With PBE, we obtain for rutile-type RuO2 a volume of 10.6 Å³/atom. In experiments on it, the volume is 10.45 Å³/atom (diffraction).
Calculations on Ta2MoCN2 [Pm] with PBEsol yield a volume of 11.1 Å³/atom.
Calculations on AlNi [R-3m] with PBE yield a volume of 12.6 Å³/atom. As measured, AlNi (Pm-3m) has a volume of 11.96 Å³/atom (diffraction).
Calculations on GaAlSe3 [R3c] with PBEsol yield a volume of 20.8 Å³/atom.
Calculations on orthorhombic PtSi [Pnma] with PBEsol yield a volume of 14.9 Å³/atom. Measurements on it find a volume of 14.95 Å³/atom (diffraction).
With PBEsol, we obtain for MnGa [P213] a volume of 13.1 Å³/atom.
Calculations on MgCdCr4Se8 [F-43m] with MACE-MPA-0 (machine-learned potential) yield a volume of 22.7 Å³/atom.
Calculations on Tl4SeS3 [Fmm2] with PBEsol yield a volume of 25.9 Å³/atom.
Calculations on PbSc2SnO6 [R3] with SevenNet-0 (machine-learned potential) yield a volume of 13.5 Å³/atom.
Calculations on Al3InN4 [P3m1] with PET-MAD-S 1.6 (machine-learned potential) yield a volume of 11.6 Å³/atom.
Calculations on Ti2Ni2In [P42/mnm] with PBEsol yield a volume of 14.5 Å³/atom.
Calculations on CuAl3 [P-3m1] with PET-OMAD-S (machine-learned potential) yield a volume of 14.7 Å³/atom.
Calculations on Hf3C2N [I4/mmm] with AM05 yield a volume of 12.0 Å³/atom.
With LDA, we obtain for GeC2O6 [C222] a volume of 10.1 Å³/atom.
Calculations on tetragonal SrTiO3 [I4/mcm] with LDA yield a volume of 11.5 Å³/atom. Experimentally, SrTiO3 (I4/mcm) has a volume of 11.84 Å³/atom (diffraction).
Calculations on HfTiO4 [P-421m] with MACE-MPA-0 (machine-learned potential) yield a volume of 11.7 Å³/atom.
With PBE+D3(BJ), we obtain for MgZnO2 [R-3m] a volume of 9.7 Å³/atom.
With rigid-ion Morse (force field), we obtain for MgZn3Si4O12 [C2] a volume of 11.1 Å³/atom.
With SevenNet-0 (machine-learned potential), we obtain for LaNbGe3 [P63/mmc] a volume of 21.0 Å³/atom.
With SevenNet-0 (machine-learned potential), we obtain for AuAg [R-3m] a volume of 18.1 Å³/atom.
With MACE-MPA-0 (machine-learned potential), we obtain for NiFe [R-3m] a volume of 11.4 Å³/atom. Experiment gives NiFe (P4/mmm) a volume of 11.49 Å³/atom (diffraction).
Calculations on cubic PdSe2 with SevenNet-l3i5 (machine-learned potential) yield a volume of 20.5 Å³/atom. In experiments on PdSe2 (Pbca), the volume is 21.20 Å³/atom (diffraction).
Calculations on WMoSe3S [P3m1] with MACE-MPA-0+D3(BJ) (machine-learned potential) yield a volume of 19.8 Å³/atom.
With PET-OMAD-S (machine-learned potential), we obtain for HgIn2Se4 [C2] a volume of 28.2 Å³/atom. Experiment gives HgIn2Se4 (I-4) a volume of 28.00 Å³/atom (diffraction).
Calculations on Pd3RuPt2Si3 [Amm2] with PBEsol yield a volume of 14.1 Å³/atom.
Calculations on AlInP6O18 [P1] with PBE+D3 yield a volume of 12.4 Å³/atom.
With PET-OMat-S+D3(BJ) (machine-learned potential), we obtain for Cd4HgTe5 [Imm2] a volume of 34.8 Å³/atom.
With RPBE, we obtain for Ga3Sc2AlP3N3 [Cm] a volume of 17.0 Å³/atom.
Calculations on GeSi3 [Cm] with PBEsol yield a volume of 20.6 Å³/atom.
With MS2, we obtain for CsKTaCl6 [I-4m2] a volume of 29.2 Å³/atom.
With PET-MAD-S 1.6+D3(BJ) (machine-learned potential), we obtain for Ga2AlP3 [I-4m2] a volume of 20.0 Å³/atom.
Calculations on LaGa2 [P6/mmm] with PBEsol yield a volume of 23.3 Å³/atom. As measured, LaGa2 (P6/mmm) has a volume of 23.79 Å³/atom (diffraction).